r2SCAN gives tetragonal lanthanum titanium tin carbide La2Ti2Sn2C [I4/mmm] a largest atomic moment of 0.44 μB, a magnetisation of 0.14 T, a size of the spin polarisation at Fermi level of 92 % and a lead of parallel spins over the best other order of 21 meV per magnetic atom. r2SCAN gives cubic silver iridium oxide AgIrO3 [Fd-3m] a largest atomic moment of 0.51 μB, a magnetisation of 0.00 T, a size of the spin polarisation at Fermi level of 0.00 % and a lead of parallel spins over the best other order of -9 meV per magnetic atom. r2SCAN predicts that tetragonal Ba3 N1 Nb2 O6 [I4/mmm] (remark: the magnetic order is undecided) has a largest atomic moment of 0.17 μB, a magnetisation of 0.04 T and a size of the spin polarisation at Fermi level of 40 %. r2SCAN gives NaGdCuGe24Si32P5 [P1] (remark: the magnetic order is undecided) a largest atomic moment of 7.02 μB, a magnetisation of 0.06 T and a lead of parallel spins over the best other order of -0.1 meV per magnetic atom. r²SCAN+U gives triclinic lithium tungsten oxide Li15W4O20 [P-1] (remark: the magnetic order is undecided) a largest atomic moment of 0.58 μB, a magnetisation of 0.03 T and a lead of parallel spins over the best other order of 0.0 meV per magnetic atom. r2SCAN gives Ba3Ag(PF6)8 [F222] (remark: the magnetic order is undecided) a largest atomic moment of 0.59 μB, a magnetisation of 0.01 T and a lead of parallel spins over the best other order of 0.0 meV per magnetic atom. HSE06 gives Y2Mn2O7 [Fd-3m] a largest atomic moment of 2.69 μB, a magnetisation of 0.58 T and a lead of parallel spins over the best other order of 5 meV per magnetic atom. When it is measured, the saturation moment per atom is 0.4818 μB (powder, 5 K, magnetization versus field). r2SCAN predicts that Nb3V8S21 [P-3] (remark: the magnetic order is undecided) has a largest atomic moment of 1.72 μB and a magnetisation of 0.00 T.